Computed values

Formula & Space group & Functional & Result & lab value \\
\hline
ScCrB2O6 & R-3 & HSE06 & theoretical minimum direct band gap 4.80 eV; calculated density 3.83 g cm⁻³; energy relative to competing phases 2 meV atom⁻¹ & - \\
SnPbCa2Te4 & P4/mmm & HSE06 & theoretical minimum direct band gap 0.79 eV & - \\
ordered ZnSe0.5S0.5 & P-4m2 & HSE06 & theoretical minimum direct band gap 2.76 eV & - \\
MgCrF6 & R-3 & r²SCAN+U & theoretical minimum direct band gap 1.22 eV & - \\
Fe2O3 & Ia-3 & HSE06 & theoretical minimum direct band gap 3.10 eV; calculated density 5.13 g cm⁻³; energy relative to competing phases 39 meV atom⁻¹ & Fe2O3 (corundum, R-3c): smallest direct gap = 2.58 eV (photoelectrochemical spectral response); Fe2O3 (hematite, R-3c): density = 5.27 g/cm³ (initial density before shock) \\
V2Ca3O7 & Cmc21 & HSE06 & theoretical minimum direct band gap 2.43 eV; calculated density 4.02 g cm⁻³; energy relative to competing phases 21 meV atom⁻¹ & - \\
BiCa2F & P21/c & HSE06 & theoretical minimum direct band gap 1.57 eV; theoretical E_g (with SOC) 1.14 eV & - \\
Mo2LiO4 & Imm2 & HSE06 & theoretical minimum direct band gap 1.56 eV; calculated density 6.01 g cm⁻³; energy relative to competing phases 38 meV atom⁻¹ & - \\
orthorhombic barium orthosilicate & - & HSE06 & theoretical minimum direct band gap 6.42 eV; theoretical E_g (with SOC) 6.42 eV & - \\
V2Lu2O7 & C2/m & HSE06 & theoretical minimum direct band gap 1.43 eV; calculated density 6.15 g cm⁻³; energy relative to competing phases 77 meV atom⁻¹ & - \\
ordered Sb2Se2.25S0.75 & P-1 & HSE06 & theoretical minimum direct band gap 1.57 eV & - \\
ferroelectric rubidium dihydrogen phosphate & Fdd2 & HSE06 & theoretical minimum direct band gap 7.16 eV & - \\
PdTiGe & F-43m & HSE06 & theoretical minimum direct band gap 2.04 eV; calculated density 7.34 g cm⁻³; energy relative to competing phases 82 meV atom⁻¹ & - \\
Be2SiO4 & R-3 & HSE06 & theoretical minimum direct band gap 7.98 eV & band gap = 8.5 eV (single crystal, 300 K, estimate from VUV reflection and luminescence excitation spectra) \\
CuSrSeF & P4/nmm & HSE06 & theoretical minimum direct band gap 2.49 eV; theoretical E_g (with SOC) 2.41 eV & CuSrSeF (P4/nmm): band gap = 2.8 eV (film, UV-vis-NIR optical transmission) \\
K3AlF6 & Fm-3m & HSE06 & theoretical minimum direct band gap 8.84 eV & - \\
GaMgAgSe3 & Cc & HSE06 & theoretical minimum direct band gap 1.83 eV & - \\
Ba2OTe & P4/nmm & HSE06 & theoretical minimum direct band gap 2.61 eV; theoretical E_g (with SOC) 2.37 eV & optical gap = 3.0 eV (approximate value) \\
MgSr2TeO6 & C2/m & HSE06 & theoretical minimum direct band gap 4.66 eV & - \\
SbSiTe3 & R-3 & r²SCAN+D4 & theoretical minimum direct band gap 0.79 eV & band gap = 0.6 eV (powder, optical absorption edge) \\
Li2Sr9Zn4O14 & C2/m & HSE06 & theoretical minimum direct band gap 3.69 eV; calculated density 4.82 g cm⁻³; energy relative to competing phases 45 meV atom⁻¹ & - \\
Ti3La4O12 & R-3 & HSE06 & theoretical minimum direct band gap 4.65 eV; calculated density 6.37 g cm⁻³; energy relative to competing phases 28 meV atom⁻¹ & optical gap = 3.9 eV (at an unstated temperature, from a diffuse-reflectance Tauc plot, on a powder) \\
TiLi8O6 & R-3 & HSE06 & theoretical minimum direct band gap 5.28 eV & - \\
CoSr4SbO8 & Cmmm & HSE06 & theoretical minimum direct band gap 3.19 eV & - \\